| crystal | space group | system | method | remark | result | measured |
|---|---|---|---|---|---|---|
| hcp Ir | P63/mmc | -3% biaxial strain in the (11-20) plane | MACE-MPA-0 (machine-learned potential) | - | energy relative to the unstrained cell 55.58 meV/atom; mean in-plane stress, positive in tension -20.97 GPa | - |
| SnMoSe4 | P2/m | - | rev-vdW-DF2 | - | lattice constant a 5.726 Å; lattice constant b 3.561 Å; lattice constant c 6.918 Å; density 6.254 g/cm³; mean distance to the nearest neighbour 2.580 Å; β of the conventional cell 92.97 ° | - |
| BInP2 | P-4m2 | - | r²SCAN | doubtful: the gap is so narrow that the bands may be crossed or inverted | calculated band gap 0.0 eV | - |
| Pt2Se6Sn | - | 2D slab | LDA | - | ionization energy 5.6 eV | - |
| Ba2FeNbO6 | P4/mmm | biaxial ε_∥ = +0.75%, (001) plane | GGA-PBEsol | - | magnetic moment 0.4 μB per atom | - |
| HfP2S6 | Fdd2 | +1% biaxial strain in the (001) plane | HSE06@PBE | - | calculated band gap 3.4 eV | - |
| BaO6PbSrTi | Pmm2 | - | GGA-PBE | - | formation energy -2.4 eV per atom | - |
| Cd2Hg3Se2Te3 | Imm2 | -1.5% biaxial strain in the (001) plane | GGA-PBEsol | - | energy relative to the unstrained cell 1.954 meV/atom; mean in-plane stress, positive in tension -0.631 GPa | - |
| InS | C2/m | +1% biaxial strain in the (001) plane | r2SCAN0 | - | calculated smallest direct gap 2.831 eV | unstrained InS (orthorhombic, Pnnm): smallest direct gap = 2.58 eV (single crystal, 10 K, optical absorption) |
| Eu2CdSi3 | Fddd | - | PBE+U | - | lattice constant a 8.512 Å; lattice constant b 14.76 Å; lattice constant c 18.36 Å | - |
| C14GeSi | Imm2 | biaxial ε_∥ = +1.5%, (001) plane | HSE06@PBE | - | calculated smallest direct gap 2.707 eV | - |
| Bi2GaTl | P4/mmm | - | GGA-PBEsol | - | formation energy 0.0 eV per atom | - |
| PtCuAl2 | P21 | +1.2% shear strain between [100] and [010] | SevenNet-0 (machine-learned potential) | - | energy relative to the unstrained cell 0.196 meV/atom; shear stress 0.360 GPa | - |
| 2H-GaSb | - | +1.2% strain applied along the [11-20] axis | GGA-PBEsol | - | lowest optical phonon at the zone centre (negative if imaginary) 37.20 cm⁻¹ | - |
| Pd4GeSi | P-6m2 | - | GGA-PBE | - | lattice constant a 4.251 Å; lattice constant c 5.708 Å; density 9.787 g/cm³; mean distance to the nearest neighbour 2.573 Å | - |
| CsKO | F-43m | (111)-plane biaxial strain: +1.6%, cell clamped out of plane | GGA-PBE | - | energy relative to the unstrained cell 1.508 meV/atom; mean in-plane stress, positive in tension 0.636 GPa | - |